Calculated properties

formula; symmetry; case; method; remark; result; measured
Ag1 Ge4 La2 Pd3; P4̄m2, No. 115; neutral Ge-on-Pd antisite defect (5-fold site), 30-atom simulation cell; DFT (PBEsol); -; mean density of states in a window of roughly ±0.4 eV centred on EF 0.438 states/eV per atom; -
chalcopyrite cadmium tin arsenide; -; Zr substituting for Sn, 25% Zr-doped; HSE06 hybrid DFT; -; "computed width of the largest electronic gap close to EF 0.941 eV; computed energy separation between the highest filled and lowest empty states 0.941 eV"; undoped CdSnAs2 (I-42d): band gap = 0.26 eV
CdZn7S6Se2; P1; neutral Zn vacancy (site 5 of 7), 32-atom cell; AM05; doubtful: the moment doesn't fit the electron count, so bands are partly filled on this k-mesh; "total magnetic moment per cell 0.991 μ_B; maximum spin magnetic moment on a single atom 0.261 μ_B"; -
YMnFeGe2; I-4m2; (100) surface, 5.8 Å film; r²SCAN+rVV10; doubtful: it includes the strain energy of another functional's geometry; surface formation energy 1.84 J/m^2; -
Ba1 Bi1 F1 S2; P4/nmm, No. 129; -; vdW-DF3-opt1; doubtful: it includes the strain energy of another functional's geometry; heat of formation -1.92 eV/atom; -
Pb1 S1 Sn1 Te1; P2₁/m, No. 11; (010) slab, t_film = 8.6 Å; HSE12; -; computed band gap Eg 1.68 eV; -
Zn2BiSbO6; R-3; -; r2SCAN meta-GGA; -; "a-axis length 5.324 Å; cell length c 16.03 Å"; -
Ga2 S2 Te1; I4₁md, No. 109; Mn substituting for Ga, on 1 of 12 sublattice sites; DFT-LDA; -; "total magnetic moment per cell 4 μ_B; maximum spin magnetic moment on a single atom 4.039 μ_B"; -